| Compound | Space group | System | measured | Theory | Remark | Result |
|---|---|---|---|---|---|---|
| MgZnO2 | Pmn21 | +0.8% biaxial strain in the (001) plane (hexagonal {0001}) | Mg0.5Zn0.5O (alloy): band gap = 4.5 eV (film, metastable solid solution) | DFT (PBEsol) | - | theoretical largest spacing between adjacent energy levels near the Fermi level 1.704 eV; theoretical occupied-unoccupied gap 1.704 eV |
| Ti2NbN3 | Immm | neutral N monovacancy (site 1 of 2), 30-atom simulation cell | - | DFT (PBE) | - | average nearest-neighbor outward relaxation at the defect site 0.066 Å; largest displacement of a host atom 0.086 Å |
| Mg2Ti3O8 | P63mc | neutral O vacancy (next to 1 Mg and 3 Ti), 26-atom cell, from the pure elements | - | DFT (PBE) | doubtful: it includes the strain energy of another functional's geometry | formation energy E_f 6.07 eV |
| Y4AsPSe3 | P-6m2 | - | - | DFT-LDA | - | theoretical bandgap energy 0.00 eV |
| InAlN2 | Pmn21 | (100) surface, 9.9 Å film | - | WC | - | ionization potential (IP) 5.58 eV |
| TiVO4 | I-4m2 | (100) surface, film thickness 5.6 Å | - | DFT (PBEsol) | - | average nearest-neighbour interatomic distance 1.837 Å; height difference between the highest and lowest nuclei in the film 4.564 Å; shortest interatomic distance 1.738 Å |
| rutile SnO2 | P42/mnm | - | band gap = 3.8 eV (rutile, powder, UV-vis-NIR diffuse reflectance) | PW91 | doubtful: the gap is so narrow that the bands may be crossed or inverted | theoretical minimum vertical band gap 0.052 eV |
| NbOBrI | C2 | 2D form, 2-layer stack | - | PBE+D3(BJ) | - | electron affinity χ 4.49 eV |
| Mg3AlSi8 | R-3m | - | - | PET-OMat-S (machine-learned potential) | - | formation energy 0.09 eV atom⁻¹ |
| In | - | (001) film, about 14 Å thick | - | DFT (PBE) | - | length of lattice vector a 3.450 Å; average nearest-neighbour interatomic distance 3.341 Å; out-of-plane distance between the outermost atoms 11.62 Å |
| HfZrZn2 | Cmm2 | - | - | DFT (PBEsol) | - | electronic density of states near the Fermi level (within about 0.4 eV) 0.620 states/eV per atom |
| BiInSe2Te | R3m | 2D form, thickness 1 layer | - | PBE+D3(BJ) | - | average nearest-neighbour interatomic distance 2.874 Å; out-of-plane distance between the outermost atoms 6.796 Å; length of lattice vector a 4.142 Å |
| CoNi2Si6 | Immm | Al replacing Si (next to 2 Co and 2 Ni), 1 out of 24 | - | AM05 | doubtful: it includes the strain energy of another functional's geometry | substitutional energy -0.13 eV |
| alpha-ZrSi | - | (001) surface, film thickness 5.3 Å | - | DFT (PBEsol) | - | work function Φ 4.03 eV |
| ZnCd3O4 | P-43m | - | - | DFT (PBE) | - | formation energy -1.10 eV atom⁻¹ |
| TaNbSe3 | P21/m | (010) surface, 3.4 Å film | - | RPBE | - | theoretical bandgap energy 0.00 eV |